Computed values

Task: estimate the LDA+U result for ErPdCu4 (F-43m) (remark: doubtful: the run may have ended in a false, metastable or unconverged electronic or spin state).
Answer: net magnetic moment μ 0.07 Bohr magnetons per atom

Task: estimate the LDA+SOC result for tetragonal magnesium iron oxide (MgFeO2) (P4/mmm).
Answer: net magnetic moment μ 0.94 Bohr magnetons per atom

Q: What does LDA give for tetragonal intermetallic TaMnRh2 (P4/mmm)?
A: The net magnetic moment μ is 0.50 Bohr magnetons per atom.

Q: What does PBEsol give for CoPdCu2N (P4/mmm)?
A: The net magnetic moment μ is 0.28 Bohr magnetons per atom.

Task: estimate the LDA result for hexagonal FeGe (P6/mmm) (+3% biaxial strain in the (10-10) plane).
Answer: net magnetic moment μ 0.92 Bohr magnetons per atom
Experimentally, unstrained FeGe (cubic B20, P213) has a saturation moment per atom of 0.5 μB.

Task: estimate the r2SCAN+rVV10 result for tetragonal ordered MgMnSi0.75Ge0.25 (I4mm) (+1% [110] uniaxial strain) (remark: not the ground state; doubtful: the cells may be in different spin or electronic states, so their differences needn't come from the stated change).
Answer: net magnetic moment μ 0.87 Bohr magnetons per atom

Task: estimate the optB88-vdW result for hexagonal intermetallic VCrIr3Ni3 (P-6m2).
Answer: net magnetic moment μ 0.15 Bohr magnetons per atom

Q: What does r2SCAN+rVV10 give for rhombohedral intermetallic Ir2NiAu2 (R-3m)?
A: The net magnetic moment μ is 0.15 Bohr magnetons per atom.